r2SCAN predicts that orthorhombic GdScO3 has a shear modulus of 89 GPa and a Young's modulus of 228 GPa.
r2SCAN predicts that eta-Nb3Fe3N has a density of 8.16 g/cm³, an energy above competing phases of -16 meV/atom, a cohesive energy of 5.92 eV/atom and a states at Fermi level of 0.43 per eV per atom.
r2SCAN predicts that Co4 Ta1 V1 in F-43m, cubic has an energy of formation of -0.08 eV per atom.
Boltzmann equation in PET-MAD, on a structure that the potential relaxed and DFT didn't predicts that In6 S7 in P21/m, monoclinic (temperature: 300) has a mean lattice thermal conductivity at 300 K by the Boltzmann equation in a learned potential of 0.82 W/(m K), a lattice thermal conductivity in its best direction at 300 K by the Boltzmann equation in a learned potential of 1.33 W/(m K), a lattice thermal conductivity in its worst direction at 300 K by the Boltzmann equation in a learned potential of 0.53 W/(m K), a ratio of the best direction's lattice thermal conductivity to the worst's at 300 K by the Boltzmann equation in a learned potential of 2.49, a mean lattice thermal conductivity with one isotope of each element at 300 K by the Boltzmann equation in a learned potential of 0.82 W/(m K) and a mean width of the phonons, as a share of their frequency, at 300 K by the Boltzmann equation in a learned potential of 5.40 %.
r2SCAN gives Ge1 Sc4 Se3 in I4/mmm, tetragonal a phonon-limited resistivity at 300 K along the best direction in r2SCAN, with any correction for spin-orbit coupling of 22.13 μΩ cm.
HSE06 gives wolframite InTaO4 in P2/c, monoclinic a computed least direct gap of 5.49 eV.
r2SCAN gives Y2O3 in R-3c a net moment of 0.00 μB per atom.
r2SCAN predicts that Bi5 N1 O10 in P21/c, monoclinic has a shear modulus of 21 GPa and a Young's modulus of 52 GPa.
DD-RSH-CAM with spin-orbit coupling gives As2 Ba2 Ge1 in P21/c, monoclinic a computed band gap of 1.00 eV.
r2SCAN gives C4 Nb1 Ti3 in Cmmm, orthorhombic a shear modulus of 208 GPa and a Young's modulus of 499 GPa. As measured, Ti0.75Nb0.25C (alloy, Fm-3m) has a Young's modulus of 497 GPa (nanoindentation).
r2SCAN gives Nb1 W4 in C2/m, monoclinic a shear modulus of 134 GPa and a Young's modulus of 348 GPa.
r2SCAN+rVV10 predicts that the (120) surface of Li3PS4 in Pmn21 has a surface energy of 0.37 J/m².
r2SCAN gives the (123) surface of Fe5Al6 in Immm a work function of 4.60 eV.
r2SCAN+rVV10 predicts that the (100) surface of Cd3Se2S in Cmc21 has a surface energy of 0.45 J/m².
r2SCAN gives TiRh2 in Pnma a bulk modulus of 231 GPa.
HSE06 with spin-orbit coupling where it matters, at 300 K gives As1 In3 Te6 in P-1, triclinic a density-of-states mass of the electrons in HSE06 of 0.56 mₑ.
AMSET without the carriers' screening of phonons (r2SCAN's bands fitted to HSE06's, with spin-orbit coupling) predicts that wurtzite-stannite Cu2CdGeS4 in Pmn21 has a mobility of electrons at 600 K by AMSET of 141 cm²/(V s), a peak power factor with electrons at 600 K by AMSET of 6.1 μW/(cm K²), a Seebeck coefficient with 10¹⁹ electrons per cm³ at 600 K by AMSET of -190 μV/K, a peak figure of merit with electrons at 600 K for an assumed lattice of 0.30, a mobility of electrons at 600 K by AMSET along the second-best axis of 138 cm²/(V s) and a rate at which polar phonons scatter electrons in the pure crystal at 600 K of 54.1 per ps.
HSE06+D3 predicts that ordered Hg0.2Cd0.8Te in R3m, rhombohedral has a net moment of 0.00 μB per atom.
r2SCAN+rVV10 predicts that Mg2GeO4 in Pnma has a volume of 10.8 Å³ per atom. In experiments on Mg2GeO4 (Fd-3m), the volume is 10.01 Å³/atom (diffraction).
G0W0 from r2SCAN gives Hf3 Mg1 N4 in Pm-3m, cubic a lifetime of electrons at 2 eV by G0W0 of 9.2 fs, an inelastic mean free path of electrons at 2 eV by G0W0 of 7.1 nm, an inelastic mean free path of electrons at 5 eV by G0W0 of 1.5 nm, a lifetime of holes at 2 eV by G0W0 of 6.0 fs and an inelastic mean free path of holes at 2 eV by G0W0 of 4.88 nm.
HSE06+D3 predicts that As2 O9 Si3 in P63/m, hexagonal has a computed least direct gap of 6.68 eV, a density of 3.43 g/cm³ and an energy above competing phases of 28 meV/atom.
r2SCAN predicts that the (112) surface plane of In2 Mg1 Sc5 in P4/mmm, tetragonal has a work function of 3.80 eV.
r2SCAN+U predicts that Cl1 Cr1 Cu6 O8 in Fm-3m, cubic has a bulk modulus of 169 GPa.
r2SCAN gives Au1 Cs1 Se2 Zn1 in Cmme, orthorhombic a shear modulus of 10 GPa and a Young's modulus of 27 GPa.
r2SCAN+rVV10 predicts that Be1 P4 Si2 Zn1 in I-4, tetragonal has a volume of 17.7 Å³ per atom.
a model fitted to full electron-phonon transport (PBEsol, on bands fitted to HSE06's, with spin-orbit coupling) gives Al2 Mg1 Te4 in I-4, tetragonal a best power factor with holes, as a mean over directions, by a model fitted to full matrix elements of 8.4 μW/(cm K²).
r2SCAN predicts that the (130) surface plane of La3 Mg7 Tl4 in Immm, orthorhombic has a surface energy of 0.77 J/m².
ensemble Monte Carlo (on r2SCAN's valleys corrected by HSE06) predicts that kesterite Ag2ZnGeS4 in I-4 has a fall of the electrons' velocity between the field of its maximum and twice that field of 27 %, a maximum drift velocity of electrons of 1.657 10⁷ cm/s, a field at which electrons reach 90% of their maximum velocity of 37 kV/cm, an electron mobility along the field by Monte Carlo of 590 cm²/(V s), a field at the electrons' peak velocity of 51 kV/cm and a mean energy of electrons at 100 kV/cm of 0.490 eV.
r2SCAN+rVV10 predicts that the (301) surface plane of Ge2 In1 La2 in P4/mbm, tetragonal has a surface energy of 1.07 J/m².
r2SCAN gives NaInSe2 in I-42d a density of 4.05 g/cm³ and a cohesive energy of 3.14 eV/atom.
DD-r2SCANH with spin-orbit coupling predicts that Ag5 Bi1 O4 in P21/c, monoclinic has a computed band gap of 2.73 eV.
r2SCAN predicts that Ca2 P3 Pt7 Sc1 in I-4m2, tetragonal has a volume of 17.0 Å³ per atom.